With r2SCAN, we obtain for GeSi$_{2}$N$_{4}$ (Pm) (under biaxial strain of +1.5% in the (100) plane, other dimensions fixed) a calculated E$_{g}$ of 3.69 eV.

Calculations on Ba$_{2}$YNbO$_{6}$ (BYNO) (Fm$\bar{3}$m) ((110) plane strained biaxially by +0.75%) with HSE06@PBE yield a calculated E$_{g}$ of 4.76 eV. Experiment gives unstrained Ba2YNbO6 (Fm-3m) a band gap of 3.8 eV (powder, diffuse reflectance).

With PBEsol, we obtain for 3R-calcium disilicide ((0001) plane strained biaxially by +1.2%) a calculated E$_{g}$ of 0.00 eV. In the lab, unstrained CaSi2 (3-layer polytype, R-3m) shows a band gap of 0 eV (metallic, no gap).

With PBE0@PBE, we obtain for Cs2FI (R-3m) (at 1.5 GPa) a calculated E$_{g}$ of 5.42 eV.

With LDA, we obtain for LiCaGaAs$_{2}$ (lithium calcium gallium arsenide) (P3m1) (under biaxial strain of -3.6% in the (0001) plane, other dimensions fixed) a calculated E$_{g}$ of 0.00 eV.

With HSE06, we obtain for YScTaNbO8 (P2) (-3.6% uniaxial strain along [001]) a calculated E$_{g}$ of 5.28 eV.

With HSEsol, we obtain for a 2D form of WSeTe a calculated E$_{g}$ of 1.83 eV.

Calculations on TaNbB2 (R-3m) (on the lattice of TaNbC2) with WC yield a calculated E$_{g}$ of 0.00 eV.

Calculations on PbSiC$_{2}$ (P$\bar{4}$m2) (at the lattice parameters of SnSiC$_{2}$) with HSE06@PBE yield a calculated E$_{g}$ of 1.89 eV.

Calculations on HfSi5C6 (P3m1) with LDA yield a calculated E$_{g}$ of 1.02 eV.

Calculations on orthorhombic tridymite (silica) (C222$_{1}$) ((001) plane strained biaxially by +1.2%) with mBJ yield a calculated E$_{g}$ of 8.72 eV. In the lab, unstrained SiO2 (phase not stated) shows a band gap of 9.0 eV (indirect).

Calculations on TiSi$_{2}$C$_{2}$Sn (P3m1) (under an applied pressure of 4 GPa) with PBEsol yield a calculated E$_{g}$ of 0.00 eV.